Relaxed structures from a DFT study of Be on Zr's site in ZrSiO4 (I41/amd)

They can include metastable forms and reference structures, such as a clean host or a free molecule. Learned potentials proposed many of the starting structures, and made any amorphous part.

A periodic cell (BeO168Si42Zr41, charge +2), relaxed in r2SCAN:
252
Lattice="-13.2452 0 5.988 -6.6226 -13.2452 0 3.3113 3.3113 14.9701" pbc="T T T"
O -4.597 -8.4 0.288
Si -3.373 -4.988 0.765
O -6.504 -10.375 1.117
O -6.625 -12.814 1.164
O -9.911 -12.792 1.807
O -3.297 -6.207 1.826
O -3.375 -3.749 1.815
Si -6.588 -11.568 2.219
Zr -3.291 -1.643 2.225
O -5.394 -1.468 2.585
Si -6.632 -4.262 2.749
O -1.218 -1.663 2.664
O -7.957 -8.264 2.825
O -5.335 -8.288 2.78
O -12.019 -11.605 3.323
O -7.824 -11.55 3.278
O -7.88 -5.113 3.288
O -5.386 -5.117 3.286
Si -6.62 -1.559 3.629
Zr -9.909 -11.588 3.734
Si -6.63 -8.307 3.708
Zr -3.307 -4.993 3.745
Zr -9.956 -4.982 3.759
O -6.627 -3.142 4.095
O -3.364 -2.876 4.143
O -10.009 -9.513 4.209
O -10.013 -7.054 4.222
O -3.277 -7.055 4.2
O -9.884 -2.879 4.153
O -3.314 -0.438 4.163
O -13.256 -9.502 4.811
O -6.623 -9.521 4.824
O -13.262 -7.059 4.832
O -0.009 -0.435 4.807
O -6.621 -7.122 4.871
O -6.618 -0.58 4.889
Zr -13.234 -11.569 5.237
Zr -6.615 -11.586 5.224
Si -9.904 -1.67 5.239
Si -3.336 -1.666 5.228
Si -9.971 -8.289 5.276
Zr -6.629 -5.156 5.303
Zr -13.269 -4.977 5.258
O -8.716 -11.595 5.649
O -17.756 -11.608 5.65
O -15.317 -11.605 5.66
O -11.162 -11.617 5.668
O -8.715 -4.974 5.675
O -4.546 -4.97 5.676
O -11.168 -4.945 5.675
O -2.098 -4.945 5.669
O -15.374 -8.282 6.321
O -8.733 -8.286 6.325
O -4.527 -8.286 6.325
O -11.131 -1.669 6.308
O -8.669 -1.708 6.301
O -4.57 -1.701 6.298
O -2.118 -1.665 6.307
O -11.182 -8.284 6.353
Si -16.539 -11.606 6.734
Si -9.932 -11.596 6.728
Zr -6.627 -8.335 6.742
Si -9.945 -4.963 6.742
Si -3.314 -4.962 6.739
Zr -13.236 -1.673 6.738
Zr -13.282 -8.266 6.76
Zr -6.622 -1.582 6.851
O -6.621 -3.726 7.076
O -13.248 -10.359 7.15
O -6.621 -10.393 7.164
O -13.271 -6.175 7.167
O -6.625 -6.188 7.193
O -13.262 -3.748 7.163
O -0.005 0.419 7.16
O -6.623 0.463 7.18
O -16.553 -10.391 7.811
O -9.931 -10.379 7.807
O -9.941 -6.18 7.814
O -3.312 -6.176 7.82
O -9.938 -3.743 7.815
O -3.31 -3.744 7.818
O -9.908 0.413 7.796
O -3.314 0.427 7.8
Si -13.244 -11.551 8.245
Zr -9.948 -8.275 8.239
Zr -3.309 -8.282 8.229
Si -13.257 -4.961 8.245
Si -6.622 -4.916 8.209
Zr -9.946 -1.658 8.243
Zr -3.295 -1.653 8.228
Si 0 1.633 8.233
Zr -16.622 -8.291 8.265
O -14.478 -8.276 8.663
O -12.038 -8.26 8.674
O -7.845 -8.294 8.656
O -5.4 -8.285 8.659
O -12.029 -1.66 8.652
O -1.222 -1.667 8.661
O -7.834 -1.633 8.683
O -5.401 -1.62 8.681
O -18.632 -11.604 9.297
O -14.46 -11.571 9.315
O -12.022 -11.567 9.308
O -12.032 -4.96 9.311
O -14.472 -4.946 9.316
O -7.838 -4.908 9.283
O -5.404 -4.909 9.286
O -1.219 1.646 9.305
O 1.218 1.641 9.308
Zr -16.553 -11.586 9.732
Zr -9.932 -11.573 9.713
Si -13.264 -8.258 9.737
Si -6.624 -8.279 9.724
Zr -9.947 -4.958 9.723
Zr -3.302 -4.963 9.712
Si -13.248 -1.654 9.729
Si 0 -1.66 9.734
Si -6.618 -1.627 9.761
O -16.52 -9.514 10.181
O -9.938 -9.485 10.158
O -9.923 -7.039 10.152
O -3.284 -7.045 10.174
O -9.935 -2.867 10.159
O -3.339 -2.873 10.166
O -9.94 -0.434 10.153
O -3.293 -0.424 10.162
O -13.249 -9.475 10.814
O -6.619 -9.493 10.807
O -13.262 -7.039 10.814
O -6.623 -7.047 10.785
O -13.245 -2.87 10.806
O -6.605 -2.851 10.815
O -6.622 -0.409 10.823
O -0.02 -0.445 10.813
Zr -13.255 -11.551 11.229
Si -16.55 -8.286 11.241
Si -9.931 -8.257 11.223
Si -3.3 -8.288 11.22
Zr -13.249 -4.957 11.241
Zr -6.636 -4.959 11.181
Si -9.942 -1.646 11.231
Si -3.321 -1.646 11.22
Zr 0.005 1.654 11.217
O -8.699 -4.947 11.644
O 2.089 1.635 11.65
O -4.534 1.687 11.644
O -2.085 1.691 11.642
O -17.775 -11.599 11.653
O -15.33 -11.6 11.662
O -4.541 -5.035 11.657
O -11.146 -4.944 11.662
O -2.099 -4.868 11.706
O -15.337 -8.277 12.323
O -8.706 -8.252 12.293
O -4.519 -8.277 12.297
O -11.146 -8.239 12.301
O -11.152 -1.653 12.312
O -2.13 -1.681 12.341
O -8.713 -1.64 12.3
O -4.53 -1.602 12.318
Zr -13.247 -8.256 12.729
Zr -6.617 -8.284 12.716
Si -3.329 -5.087 12.705
Si -9.918 -4.932 12.719
Zr -13.249 -1.654 12.717
Zr 0.007 -1.673 12.723
Zr -6.65 -1.613 12.722
Si -9.934 1.655 12.724
Si -3.31 1.744 12.687
O -13.248 -10.353 13.148
O -6.598 -10.375 13.14
O -6.595 -6.167 13.127
O -6.595 -3.706 13.116
O -13.244 -6.17 13.163
O -13.247 -3.737 13.161
O -6.603 0.448 13.16
O -0.035 0.418 13.151
O -16.558 -10.374 13.799
O -9.929 -10.307 13.776
O -3.174 -6.246 13.791
O -9.894 -6.142 13.805
O -9.882 -3.724 13.805
O -9.927 0.439 13.804
O -3.307 0.52 13.781
O -3.63 -3.777 13.852
Si -6.632 -4.925 14.144
Zr -3.306 -8.377 14.203
Zr -9.926 -8.206 14.207
Si -13.233 -4.953 14.237
Zr -9.931 -1.637 14.233
Zr -3.333 -1.435 14.172
Si 0.007 1.649 14.21
Si -6.623 1.677 14.219
O -14.461 -8.269 14.649
O -12.016 -8.25 14.648
O -5.384 -8.257 14.636
O -7.823 -8.25 14.635
O -7.796 -1.639 14.642
O -12.022 -1.657 14.657
O -5.329 -1.692 14.714
O -1.344 -1.737 14.722
O -5.297 -4.902 15.223
O -3.961 -4.29 15.175
Be -2.651 -5.835 15.314
O -14.453 -4.957 15.32
O -7.719 -4.972 15.316
O -12.004 -4.948 15.302
O 1.223 1.642 15.288
O -7.837 1.664 15.297
O -5.39 1.67 15.27
O -1.225 1.668 15.264
Si -13.24 -8.265 15.716
Si -6.604 -8.252 15.714
Zr -9.905 -4.933 15.729
Si -6.597 -1.661 15.745
Zr -9.936 1.659 15.711
Zr -3.306 1.801 15.677
O -16.562 -9.5 16.134
O -9.919 -9.413 16.095
O -9.916 -2.861 16.146
O -9.93 -0.431 16.148
O -9.918 -7.004 16.158
O -3.323 -0.394 16.215
O -13.244 -9.488 16.785
O -13.243 -7.05 16.795
O -6.596 -7.032 16.786
O -13.251 -2.873 16.807
O -6.65 -2.883 16.807
O -6.589 -0.429 16.798
Si -9.918 -8.232 17.214
Zr -13.224 -4.967 17.23
Si -9.936 -1.647 17.225
Zr -6.638 1.67 17.204
Zr -6.583 -4.957 17.316
O -8.721 -4.95 17.642
O -11.153 -4.941 17.644
O -8.713 1.642 17.64
O -4.534 1.848 17.556
O -15.327 -8.327 18.282
O -11.133 -8.296 18.29
O -11.166 -1.663 18.289
O -8.727 -1.644 18.304
Zr -13.237 -8.292 18.708
Si -9.934 -4.958 18.72
Si -9.936 1.615 18.704
O -13.232 -6.197 19.12
O -6.608 2.865 19.14
O -13.279 -3.755 19.164
O -9.94 0.411 19.788
O -9.933 2.832 19.782
Si -13.268 -4.998 20.217
O -12.103 -1.646 20.624

A periodic cell (BeO168Si42Zr41, charge +1, atomic moments summing to 0.9 μB), relaxed in r2SCAN:
252
Lattice="-13.2452 0 5.988 -6.6226 -13.2452 0 3.3113 3.3113 14.9701" pbc="T T T"
O -4.54 -8.449 0.313
Si -3.36 -4.979 0.765
O -6.502 -10.328 1.123
O -6.627 -12.776 1.164
O -9.913 -12.802 1.802
O -3.294 -6.201 1.822
O -3.365 -3.743 1.82
Si -6.591 -11.525 2.217
Zr -3.294 -1.637 2.228
O -5.397 -1.471 2.587
O -1.219 -1.645 2.661
O -5.329 -8.27 2.778
Si -6.635 -4.265 2.752
O -7.953 -8.254 2.856
O -12.033 -11.614 3.324
O -7.826 -11.527 3.278
O -7.882 -5.113 3.292
O -5.384 -5.11 3.288
Si -6.624 -1.559 3.63
Zr -9.918 -11.569 3.728
Si -6.621 -8.292 3.713
Zr -3.31 -4.987 3.745
Zr -9.962 -4.992 3.75
O -6.631 -3.141 4.099
O -3.363 -2.869 4.147
O -9.997 -9.517 4.2
O -10.002 -7.038 4.212
O -3.275 -7.045 4.201
O -9.887 -2.875 4.151
O -3.318 -0.431 4.163
O -13.243 -9.494 4.808
O -6.602 -9.509 4.831
O -13.244 -7.046 4.826
O -0.013 -0.422 4.808
O -6.603 -7.109 4.881
O -6.626 -0.578 4.889
Zr -13.237 -11.56 5.232
Zr -6.619 -11.572 5.223
Si -9.958 -8.282 5.247
Si -9.906 -1.668 5.238
Si -3.341 -1.656 5.23
Zr -6.633 -5.146 5.314
Zr -13.266 -4.96 5.251
O -8.715 -11.59 5.65
O -17.753 -11.601 5.651
O -15.316 -11.6 5.662
O -11.166 -11.612 5.667
O -8.713 -4.963 5.68
O -4.549 -4.959 5.678
O -11.168 -4.935 5.674
O -2.103 -4.938 5.67
O -15.343 -8.27 6.308
O -11.167 -8.277 6.339
O -8.726 -8.278 6.314
O -4.524 -8.278 6.328
O -11.132 -1.66 6.308
O -8.671 -1.707 6.303
O -4.577 -1.696 6.297
O -2.124 -1.657 6.31
Si -16.539 -11.6 6.735
Si -9.933 -11.591 6.724
Zr -6.627 -8.325 6.744
Si -9.946 -4.955 6.741
Si -3.319 -4.952 6.741
Zr -13.238 -1.643 6.735
Zr -13.266 -8.255 6.75
Zr -6.625 -1.578 6.854
O -13.246 -10.353 7.149
O -6.623 -3.72 7.091
O -6.625 -10.384 7.166
O -13.266 -6.161 7.162
O -6.626 -6.179 7.206
O -13.265 -3.729 7.16
O -0.008 0.428 7.163
O -6.624 0.466 7.182
O -16.534 -10.394 7.821
O -9.932 -10.374 7.803
O -9.942 -6.172 7.812
O -3.319 -6.168 7.818
O -9.941 -3.736 7.815
O -3.319 -3.734 7.82
O -9.91 0.416 7.795
O -3.319 0.432 7.798
Si -13.246 -11.545 8.245
Zr -9.945 -8.268 8.226
Zr -3.313 -8.272 8.232
Si -13.258 -4.945 8.237
Si -6.624 -4.91 8.23
Zr -9.949 -1.653 8.244
Zr -3.297 -1.647 8.233
Si -0.003 1.642 8.235
Zr -16.615 -8.29 8.255
O -14.474 -8.27 8.657
O -12.034 -8.256 8.668
O -7.848 -8.284 8.657
O -5.404 -8.281 8.661
O -1.227 -1.656 8.664
O -12.031 -1.64 8.651
O -7.837 -1.633 8.688
O -5.404 -1.624 8.687
O -18.634 -11.585 9.297
O -14.459 -11.572 9.318
O -12.023 -11.562 9.308
O -14.474 -4.938 9.311
O -12.035 -4.947 9.304
O -7.845 -4.901 9.297
O -5.406 -4.904 9.305
O -1.222 1.654 9.306
O 1.215 1.655 9.309
Zr -16.555 -11.579 9.734
Zr -9.935 -11.566 9.714
Si -13.262 -8.256 9.732
Si -6.628 -8.269 9.727
Zr -9.949 -4.952 9.727
Zr -3.308 -4.953 9.719
Si -13.25 -1.64 9.728
Si -0.003 -1.649 9.735
Si -6.621 -1.63 9.769
O -9.93 -7.036 10.148
O -16.522 -9.507 10.181
O -9.938 -9.482 10.152
O -3.307 -7.035 10.169
O -9.944 -2.858 10.158
O -3.327 -2.861 10.172
O -9.937 -0.427 10.154
O -3.307 -0.416 10.155
O -13.25 -9.474 10.81
O -6.623 -9.483 10.807
O -13.261 -7.036 10.807
O -6.624 -7.037 10.786
O -13.25 -2.859 10.801
O -6.613 -2.852 10.827
O -6.622 -0.411 10.827
O -0.014 -0.432 10.81
Zr -13.256 -11.557 11.234
Si -16.55 -8.278 11.239
Si -9.937 -8.255 11.218
Si -3.31 -8.27 11.226
Zr -13.254 -4.951 11.232
Zr -6.647 -4.954 11.233
Si -9.944 -1.639 11.232
Si -3.32 -1.63 11.225
Zr 0.003 1.666 11.223
O -11.163 -4.94 11.645
O -8.724 -4.938 11.649
O -4.536 1.685 11.645
O -2.089 1.689 11.644
O -17.778 -11.591 11.655
O -15.335 -11.592 11.663
O -4.536 -4.981 11.69
O -2.089 -4.915 11.669
O 2.088 1.66 11.654
O -15.337 -8.271 12.322
O -4.525 -8.251 12.305
O -11.155 -8.249 12.292
O -8.715 -8.249 12.29
O -11.161 -1.634 12.305
O -8.719 -1.639 12.302
O -4.528 -1.605 12.32
O -2.119 -1.632 12.328
Si -16.561 -11.583 12.726
Zr -13.25 -8.256 12.726
Zr -6.625 -8.26 12.72
Si -3.301 -5.057 12.707
Si -9.948 -4.927 12.72
Zr -0.001 -1.664 12.728
Zr -13.253 -1.645 12.717
Zr -6.645 -1.64 12.737
Si -3.313 1.731 12.693
O -13.256 -10.354 13.146
O -6.607 -10.364 13.142
O -6.646 -6.165 13.125
O -6.616 -3.728 13.143
O -0.025 0.43 13.149
O -13.25 -6.166 13.155
O -13.252 -3.731 13.152
O -6.611 0.444 13.159
O -16.56 -10.365 13.801
O -9.934 -10.313 13.776
O -3.189 -6.191 13.817
O -9.958 -6.149 13.787
O -9.947 -3.709 13.79
O -3.353 -3.685 13.787
O -9.934 0.447 13.805
O -3.312 0.51 13.788
Zr -3.309 -8.316 14.219
Zr -9.935 -8.202 14.204
Si -6.65 -4.952 14.217
Si -13.247 -4.948 14.228
Zr -9.938 -1.636 14.232
Zr -3.331 -1.466 14.194
Si -6.629 1.673 14.217
Si 0.005 1.66 14.21
O -14.469 -8.264 14.649
O -12.027 -8.26 14.641
O -7.837 -8.258 14.632
O -5.396 -8.249 14.641
O -7.81 -1.628 14.643
O -5.346 -1.68 14.7
O -1.32 -1.704 14.712
O -12.03 -1.646 14.652
O -7.897 -4.959 15.246
O -3.482 -3.996 15.154
O -14.47 -4.95 15.302
O -5.471 -4.979 15.319
O -12.03 -4.943 15.303
O -7.842 1.669 15.297
O -5.396 1.675 15.269
O -1.226 1.667 15.265
O 1.222 1.655 15.287
Be -2.724 -5.686 15.354
Si -13.247 -8.265 15.714
Si -6.619 -8.258 15.712
Zr -9.922 -4.927 15.733
Si -6.605 -1.651 15.738
Zr -9.939 1.67 15.715
Zr -3.311 1.795 15.673
O -16.564 -9.486 16.143
O -9.928 -9.419 16.095
O -9.937 -2.841 16.144
O -9.942 -7.011 16.153
O -9.938 -0.413 16.151
O -3.326 -0.396 16.22
O -13.254 -9.485 16.787
O -6.653 -7.057 16.798
O -13.243 -7.048 16.787
O -13.257 -2.863 16.808
O -6.685 -2.859 16.807
O -6.587 -0.415 16.789
Si -9.929 -8.235 17.211
Zr -13.219 -4.963 17.22
Zr -6.543 -4.956 17.215
Si -9.944 -1.631 17.224
Zr -6.641 1.672 17.205
O -8.709 -4.944 17.632
O -8.716 1.663 17.644
O -4.538 1.846 17.556
O -11.153 -4.929 17.657
O -15.334 -8.289 18.285
O -11.142 -8.296 18.29
O -11.171 -1.648 18.292
O -8.736 -1.621 18.304
Zr -13.243 -8.285 18.707
Si -9.913 -4.948 18.713
Si -9.937 1.65 18.711
O -13.211 -6.195 19.111
O -6.606 2.87 19.142
O -13.295 -3.753 19.167
O -9.943 0.44 19.79
O -9.932 2.868 19.787
Si -13.247 -5.003 20.214
O -12.09 -1.64 20.626

A periodic cell (BeO64Si16Zr15, charge +2), relaxed in HSE06 with forces of up to 0.17 eV/Å left:
96
Lattice="6.6226 -6.6226 5.988 6.6226 6.6226 5.988 -6.6226 -6.6226 5.988" pbc="T T T"
O -1.224 -1.45 2.619
O 1.22 -1.463 2.609
Si 0.002 -1.559 3.658
Zr 3.304 1.7 3.737
O 0.002 -3.139 4.109
O 3.264 -2.839 4.141
O 3.324 -0.391 4.136
O 0.035 -0.589 4.922
Si 3.263 -1.604 5.17
Zr 0.006 -5.134 5.314
O 2.09 -4.952 5.689
O -4.51 -4.934 5.661
O -2.07 -4.942 5.679
O 4.533 -4.906 5.674
O 4.604 1.639 5.723
O 2.131 1.657 5.666
O 4.63 -1.585 6.223
O 5.921 -0.974 6.164
O 2.178 -1.678 6.344
Si -3.297 -4.947 6.744
Zr 6.61 5.106 6.74
Si 3.319 -4.926 6.755
Si 3.341 1.659 6.761
Zr -0.007 -1.577 6.867
O 6.612 -6.09 7.143
O 0.027 -3.715 7.089
O 6.753 -3.685 7.137
O -0.025 -6.17 7.21
O 6.616 2.924 7.255
O -3.278 -6.166 7.813
O 3.306 -6.144 7.838
O -3.323 -3.743 7.839
O 3.342 -3.716 7.837
O 3.309 0.432 7.824
O 3.335 2.885 7.827
Zr -3.316 -8.265 8.195
Zr 3.306 -8.251 8.243
Si 0.003 -4.899 8.221
Si 6.655 -4.878 8.231
Zr 3.367 -1.635 8.337
O -1.228 -8.366 8.678
O 1.203 -8.163 8.723
O -1.222 -1.608 8.675
O 1.202 -1.603 8.678
O 5.287 -1.652 8.84
O 7.913 -1.648 8.791
Si 6.625 2.369 8.754
O 7.839 -4.97 9.338
O -1.198 -4.858 9.32
O 1.191 -4.924 9.339
O 5.435 -4.925 9.313
O 5.386 1.514 9.3
O 7.871 1.522 9.301
Si -0.022 -8.369 9.726
Zr 3.332 -4.963 9.735
Si 6.616 -1.669 9.714
Si -0.013 -1.576 9.736
Zr 9.933 1.643 9.743
Zr 3.316 1.65 9.742
O 3.374 -9.48 10.123
O 3.303 -7.05 10.189
O 3.22 -2.892 10.203
O 9.973 -2.869 10.198
O 3.257 -0.431 10.196
O 9.962 -0.416 10.197
O 0.176 -9.513 10.821
O 6.631 -2.886 10.836
O -0.004 -2.783 10.832
O -0.013 -0.391 10.826
O -0.376 -7.081 10.876
O 6.628 -0.493 10.882
Zr -0.002 -11.596 11.226
Si 3.342 -8.297 11.239
Zr 6.63 -4.927 11.237
Zr -0.013 -4.735 11.182
Si 3.29 -1.658 11.25
Si 9.933 -1.641 11.256
O 4.476 -4.956 11.643
O 1.979 -5.047 11.726
Be 0.693 -9.092 12.335
O 2.085 -8.379 12.284
O 4.566 -8.311 12.303
O 4.516 -1.662 12.318
O 2.074 -1.64 12.319
O 8.718 -1.644 12.344
O 11.154 -1.634 12.323
Si 3.261 -4.984 12.74
Zr 6.621 -1.674 12.727
O 6.608 -6.143 13.156
O 6.652 -3.732 13.155
O 3.342 -6.201 13.808
O 3.254 -3.754 13.803
Si 6.628 -4.935 14.242
Zr 3.231 -8.268 14.269
O 7.844 -4.971 15.303
O 5.412 -4.908 15.312

A periodic cell (BeO64Si16Zr15, charge +1, net moment 1 μB), relaxed in HSE06 with forces of up to 0.25 eV/Å left:
96
Lattice="6.6226 -6.6226 5.988 6.6226 6.6226 5.988 -6.6226 -6.6226 5.988" pbc="T T T"
O -1.23 -1.446 2.595
O 1.207 -1.449 2.605
Si -0.017 -1.533 3.65
Zr 3.299 1.645 3.751
O -0.024 -3.117 4.107
O 3.227 -2.871 4.127
O 3.281 -0.444 4.161
O -0.063 -0.53 4.883
Si 3.204 -1.672 5.241
Zr -0.003 -5.131 5.325
O -2.078 -4.966 5.688
O 2.08 -4.978 5.686
O -4.516 -4.945 5.67
O 4.523 -4.923 5.679
O 4.6 1.611 5.721
O 2.12 1.651 5.663
O 6.524 -0.676 6.146
O 1.899 -1.74 6.203
O 4.362 -1.658 6.341
Zr 6.624 5.125 6.729
Si -3.304 -4.963 6.753
Si 3.306 -4.953 6.755
Si 3.333 1.644 6.754
Zr -0.022 -1.564 6.862
O 6.605 -6.066 7.141
O -0.015 -3.731 7.093
O 6.745 -3.656 7.135
O -0.014 -6.182 7.222
O 6.609 2.935 7.258
O -3.285 -6.182 7.825
O 3.301 -6.174 7.831
O 3.278 -3.76 7.848
O 3.248 0.441 7.832
O 3.347 2.879 7.806
O -3.309 -3.768 7.853
Zr -3.325 -8.275 8.237
Zr 3.316 -8.269 8.23
Si -0.008 -4.904 8.229
Si 6.645 -4.848 8.228
Zr 3.429 -1.658 8.219
O -1.226 -8.294 8.723
O 1.22 -8.218 8.684
O -1.22 -1.609 8.702
O 1.223 -1.6 8.667
O 7.924 -1.643 8.792
Si 6.609 2.386 8.762
O 5.304 -1.65 8.853
O 7.831 -4.962 9.334
O -1.203 -4.89 9.335
O 1.186 -4.907 9.337
O 5.42 -4.898 9.301
O 5.376 1.52 9.302
O 7.857 1.541 9.304
Si 0.014 -8.36 9.716
Zr 3.318 -4.958 9.734
Si 6.629 -1.665 9.717
Si 0.018 -1.567 9.733
Zr 3.302 1.616 9.74
Zr 9.926 1.644 9.741
O 3.386 -9.501 10.113
O 3.278 -7.069 10.192
O 3.245 -2.914 10.214
O 9.979 -2.893 10.196
O 3.278 -0.43 10.203
O 9.965 -0.428 10.192
O 0.149 -9.469 10.843
O -0.041 -6.991 10.845
O 6.645 -2.881 10.841
O 0.014 -2.774 10.833
O 0.01 -0.372 10.822
O 6.64 -0.485 10.886
Zr -0.009 -11.563 11.238
Si 3.348 -8.322 11.231
Zr 6.614 -4.93 11.234
Zr -0.012 -4.72 11.198
Si 3.307 -1.668 11.241
Si 9.941 -1.658 11.245
O 4.48 -4.971 11.644
O 1.986 -5.032 11.727
O 2.12 -8.441 12.297
O 4.566 -8.329 12.3
O 4.525 -1.667 12.332
O 8.727 -1.657 12.331
O 2.086 -1.646 12.321
O 11.166 -1.643 12.306
Be 0.642 -9.002 12.354
Si 3.267 -4.993 12.739
Zr 6.623 -1.674 12.719
O 6.597 -6.127 13.159
O 6.627 -3.722 13.163
O 3.336 -6.211 13.804
O 3.266 -3.764 13.8
Si 6.617 -4.925 14.246
Zr 3.242 -8.293 14.267
O 5.405 -4.899 15.321
O 7.83 -4.935 15.312

A periodic cell (BeO64Si16Zr15), relaxed in HSE06 with forces of up to 0.12 eV/Å left:
96
Lattice="6.6226 -6.6226 5.988 6.6226 6.6226 5.988 -6.6226 -6.6226 5.988" pbc="T T T"
O -1.192 -1.737 2.672
O 1.253 -1.712 2.721
Si 0.004 -1.69 3.758
Zr 3.308 1.647 3.752
O 3.396 -2.85 4.204
O 3.303 -0.433 4.182
O -0.041 -0.478 4.841
O -0.033 -2.877 4.872
Zr 0.001 -4.995 5.238
Si 3.358 -1.629 5.277
O 4.516 -4.98 5.641
O -4.499 -4.979 5.66
O -2.081 -4.95 5.679
O 2.088 -4.912 5.651
O 4.544 1.621 5.654
O 2.106 1.653 5.67
O 2.109 -1.679 6.332
O 4.564 -1.5 6.355
Si 3.313 -4.941 6.718
Zr 0.025 -1.667 6.733
Si 3.329 1.641 6.739
Si -3.301 -4.957 6.752
Zr 6.666 4.958 6.761
O 0.053 -6.184 7.141
O 6.633 -3.868 7.111
O 6.471 0.409 7.139
O 6.655 2.831 7.138
O 6.647 -6.299 7.25
O -0.031 -3.75 7.193
Be 5.749 -0.974 7.213
O -3.299 -6.184 7.825
O 3.306 -6.165 7.771
O 3.34 -3.726 7.807
O 3.332 0.427 7.824
O 3.35 2.861 7.801
O -3.322 -3.759 7.853
Zr 3.356 -8.282 8.169
Si 0.024 -4.99 8.24
Si 6.641 -4.995 8.227
Si 6.597 1.627 8.23
Zr -3.269 -8.274 8.271
Zr 3.28 -1.657 8.28
O 1.264 -8.369 8.542
O -1.18 -1.649 8.622
O -1.155 -8.137 8.715
O 1.225 -1.662 8.66
O 5.437 -1.535 8.653
O 7.992 -1.669 8.771
O 5.424 -4.984 9.323
O 7.842 -5 9.344
O 1.248 -4.943 9.307
O 7.824 1.628 9.294
O 5.396 1.662 9.321
O -1.163 -5.084 9.355
Si 0.109 -8.454 9.671
Zr 3.352 -4.944 9.704
Si 6.693 -1.66 9.697
Si 0.007 -1.646 9.738
Zr 3.28 1.663 9.739
Zr 9.96 1.662 9.733
O 3.379 -7.025 10.02
O 3.202 -9.467 10.113
O 3.348 -2.857 10.166
O 10.059 -2.891 10.189
O 3.316 -0.442 10.174
O 10.022 -0.433 10.186
O -0.035 -9.727 10.551
O 0.596 -7.241 10.794
O 0.007 -2.896 10.788
O 6.6 -2.877 10.784
O 0.019 -0.468 10.839
O 6.649 -0.454 10.805
Si 3.103 -8.187 11.087
Zr 6.619 -4.971 11.226
Zr 0.029 -4.923 11.228
Si 9.998 -1.66 11.238
Zr 0.001 -11.565 11.302
Si 3.342 -1.649 11.258
O 1.54 -7.875 11.696
O 2.098 -4.959 11.655
O 4.521 -4.987 11.656
O 4.079 -8.272 12.349
O 2.127 -1.68 12.332
O 8.753 -1.67 12.26
O 11.194 -1.666 12.325
O 4.555 -1.647 12.336
Si 3.312 -4.972 12.742
Zr 6.655 -1.664 12.689
O 6.627 -6.213 13.113
O 6.599 -3.772 13.152
O 3.246 -6.183 13.818
O 3.34 -3.746 13.817
Si 6.619 -5.01 14.222
Zr 3.316 -8.27 14.338
O 5.374 -5.088 15.246
O 7.868 -5.062 15.249

A periodic cell (BeO64Si16Zr15, charge -1, net moment 1 μB), relaxed in HSE06 with forces of up to 0.12 eV/Å left:
96
Lattice="6.6226 -6.6226 5.988 6.6226 6.6226 5.988 -6.6226 -6.6226 5.988" pbc="T T T"
O -1.196 -1.7 2.673
O 1.243 -1.702 2.674
Si 0.025 -1.675 3.745
Zr 3.318 1.672 3.733
O 3.381 -2.864 4.207
O 3.325 -0.437 4.162
O 0.044 -2.891 4.813
O 0.038 -0.443 4.801
Zr 0.006 -4.976 5.241
Si 3.358 -1.627 5.266
O -4.503 -5.013 5.65
O -2.082 -4.973 5.665
O 2.095 -4.963 5.659
O 4.523 -5.004 5.657
O 2.09 1.648 5.659
O 4.523 1.639 5.658
O 2.124 -1.663 6.33
O 4.552 -1.528 6.368
Si -3.3 -4.986 6.737
Si 3.314 -4.97 6.731
Zr -0.005 -1.656 6.734
Si 3.307 1.648 6.732
Zr 6.627 4.912 6.742
O 6.613 -3.877 7.053
O 0.019 -3.755 7.147
O 6.644 -6.284 7.197
O 0.009 -6.185 7.164
Be 5.75 -0.982 7.202
O 6.476 0.39 7.171
O 6.649 2.819 7.154
O -3.307 -6.208 7.806
O 3.31 -6.185 7.805
O -3.289 -3.784 7.817
O 3.329 -3.749 7.803
O 3.311 0.439 7.824
O 3.313 2.866 7.802
Zr -3.304 -8.287 8.241
Zr 3.33 -8.288 8.223
Si 0.013 -4.96 8.231
Si 6.631 -4.988 8.202
Si 6.607 1.615 8.238
Zr 3.258 -1.676 8.261
O -1.202 -8.283 8.615
O 1.237 -8.262 8.607
O -1.225 -1.668 8.629
O 5.415 -1.544 8.648
O 1.203 -1.668 8.673
O 7.976 -1.643 8.861
O 5.413 -4.989 9.295
O 7.839 -4.965 9.303
O -1.208 -4.948 9.296
O 1.239 -4.936 9.293
O 7.841 1.6 9.293
O 5.404 1.661 9.324
Si 0.021 -8.176 9.666
Zr 3.325 -4.992 9.727
Si -0.041 -1.678 9.727
Si 6.653 -1.646 9.716
Zr 9.952 1.635 9.737
Zr 3.308 1.659 9.737
O 3.318 -9.5 10.127
O 3.338 -7.073 10.123
O 3.322 -2.881 10.147
O 9.994 -2.903 10.176
O 3.292 -0.454 10.153
O 10.008 -0.417 10.179
O -0.027 -9.562 10.594
O 0.002 -6.984 10.682
O -0.017 -2.896 10.804
O 6.551 -2.876 10.786
O -0.018 -0.473 10.819
O 6.59 -0.442 10.828
Si 3.338 -8.286 11.226
Zr 0 -5.012 11.216
Zr 6.624 -4.969 11.207
Si 3.309 -1.668 11.23
Si 9.956 -1.661 11.209
Zr 0.008 -11.648 11.307
O 4.528 -4.967 11.641
O 2.097 -4.987 11.658
O 4.625 -8.287 12.223
O 2.195 -8.285 12.326
O 2.091 -1.685 12.299
O 4.519 -1.659 12.305
O 8.722 -1.664 12.269
O 11.154 -1.675 12.32
Si 3.318 -4.968 12.728
Zr 6.627 -1.661 12.684
O 6.64 -3.749 13.134
O 6.627 -6.177 13.151
O 3.361 -6.165 13.814
O 3.314 -3.747 13.804
Zr 3.222 -8.289 14.148
Si 6.64 -4.957 14.224
O 7.857 -4.973 15.295
O 5.432 -4.917 15.313
